First-principles data

[DFT-PBE] Fe₂ScIn₃S₈ (R3̄m), -0.75% (0001) biaxial strain: calculated band gap = 0.00 eV
[DFT-r2SCAN] Ge₂Au₂Te₅ (P3̄m1), lattice fixed to that of Ge₂Sc₂Te₅: calculated band gap = 0.00 eV
[revPBE] FePtNi₆ (Pmm2), +2% (010) biaxial strain: calculated band gap = 0.00 eV
[DFT-r2SCAN] Ti₂AlN MAX phase, +1% (101̄0) biaxial strain: calculated band gap = 0.00 eV; vs measured: unstrained Ti2AlN (MAX phase, P63/mmc): band gap = 0 eV (a metal, no gap)
[DFT-PBE] TaWS₄ (Cm), uniaxially strained by +3.6% along [100], zero transverse strain: calculated band gap = 0.00 eV
[HSE06@PBE] Ba2LaNbO6 (C2/m), -3.6% biaxial strain in the (001) plane, other dimensions held: calculated band gap = 5.01 eV
[r2SCAN+rVV10] Si5CGe4 (Imm2), +1.5% biaxial strain in the (001) plane: calculated band gap = 0.00 eV
[DFT-PBE] iron (Im3̄m), +1.6% (001) biaxial strain: calculated band gap = 0.00 eV; vs measured: unstrained Fe (Im-3m): band gap = 0 eV (a metal, no gap)
[DFT-r2SCAN] scandium mononitride (P6₃mc), lattice fixed to that of InN: calculated band gap = 3.20 eV; vs measured: unstrained ScN (Fm-3m): band gap = 0.9 eV
[DFT-PBE] Sr2RuNbO6 (P4/mmm), +1.6% biaxial strain in the (110) plane, other dimensions held: calculated band gap = 0.00 eV
[PBE+D3] MgSn₂ZnO₄ (I4mm): calculated band gap = 1.53 eV
[DFT-PBE] 4H-silicon carbide (P6₃mc), [0001] axis strained uniaxially by -2%: calculated band gap = 2.15 eV; vs measured: unstrained SiC (4H, P63mc): band gap = 3.2 eV (298 K)
[rSCAN] CdZn3Te4 (Pm): calculated band gap = 1.56 eV
[HSE06@PBE] MgZnF4 (I41/amd): calculated band gap = 6.58 eV
[DFT-r2SCAN] Al₂InGaS₆ (P6̄m2), lattice fixed to that of Sc₂InGaS₆: calculated band gap = 0.40 eV
[HSE06+D3(BJ)] LuGaAl₂O₆ (Cm): calculated band gap = 4.94 eV
[DFT-HSE06] HfSn₃S₈ (Cmmm), pressure: 1.5 GPa: calculated band gap = 0.00 eV
[GW (G₀W₀@LDA)] monoclinic indium monoselenide: calculated band gap = 0.97 eV; vs measured: InSe (phase not stated): band gap = 1.32 eV (0 K)
[DFT (LDA)] Ni₉GaAl₂ (P4/mmm), [100] axis strained uniaxially by +2%: calculated band gap = 0.00 eV
[HSE03] Hf₂ZrSiO₈ (C222): calculated band gap = 5.32 eV
[DFT-HSE06] GeHfO₃ (Pm3̄m): calculated band gap = 2.61 eV
[DFT-PBEsol] cubic calcium zirconium oxide, pressure: 1.5 GPa: calculated band gap = 3.30 eV
[DFT-r2SCAN] In2AgCu (P-6m2): calculated band gap = 0.00 eV
[PBE+D3] GeSiCSn (Pmm2), pressure: 4 GPa: calculated band gap = 0.00 eV